{"formula": "rock-salt RbCl", "sg": "Fm-3m, #225", "experimental value": "longitudinal speed of sound 3.074 km/s (rock salt, 298 K, Hill average of single-crystal elastic constants, ultrasonic pulse), transverse speed of sound 1.643 km/s (rock salt, 295 K, Hill average from single-crystal stiffnesses, ultrasonic pulse), Debye temperature 169 K (from elastic constants at 4.2 K)", "xc": "LAK", "v_L [km/s]": 3.42, "shear-wave speed [km/s]": 1.82, "θ_Debye [K]": 173}
{"formula": "CuInTe2", "sg": "I-42d", "experimental value": "longitudinal speed of sound 3.516 km/s (polycrystal, 295 K, ultrasonic pulse-echo), transverse speed of sound 1.85 km/s (at room temperature, by ultrasonic pulse-echo, on a polycrystal), Debye temperature 191 K (chalcopyrite, calorimetric, 0 K value, low-temperature specific heat)", "xc": "vdW-DF3-opt2", "v_L [km/s]": 3.48, "shear-wave speed [km/s]": 1.79, "θ_Debye [K]": 189}